formula, space group, case, functional, calculated lowest direct band-gap energy E_dir [eV], measured
indium gallium phosphide InGaP₂, P3m1, (0001) in-plane biaxial strain of -1.6%, GW (G0W0@PBE), 1.420, "unstrained Ga0.5In0.5P (alloy, F-43m): band gap 1.85 eV (direct)"
orthorhombic BaBr₂, Pnma, at 4 gigapascals, HSE06@PBE, 5.050, -
indium aluminum nitride In₃AlN₄, Pm, -, HSE06@PBE, 1.202, -
Al3PAs2, Imm2, on the lattice of Ga3PAs2, PW91, 1.575, -
scandium aluminum nitride ScAl₃N₄, Cm, (100) in-plane biaxial strain of +2%, GGA-PBE, 3.251, -
aluminum zirconium oxide Al₂ZrO₅, Cmcm, (001) in-plane biaxial strain of +3%, GGA-PBEsol, 4.668, -
indium gallium aluminum oxide InGaAl₂O₆, Cm, (010) in-plane biaxial strain of -0.75%, PBE0@PBE, 5.387, -
gallium scandium oxide GaScO₃, R3m, -, HSE, 3.700, -
Cd₃SeTe₂, Imm2, -, r²SCAN, 1.061, -
t-HfO₂, -, -, HSE06@PBE, 6.435, "HfO2 (monoclinic, P21/c): smallest direct gap 5.61 eV (powder, 300 K, diffuse reflectance)"
zirconium oxide ZrO₂, P4₂/nmc, (001) in-plane biaxial strain of -1.5%, HSE, 5.884, "ZrO2 (tetragonal, P42/nmc): smallest direct gap 5.87 eV (film, nanostructure, 5 nm layers in Al2O3 nanolaminate, Al2O3 absorption subtracted, optical transmission and reflection)"
GeZrO4, P21/m, +1% uniaxial strain along [010], HSE06@PBE, 5.816, -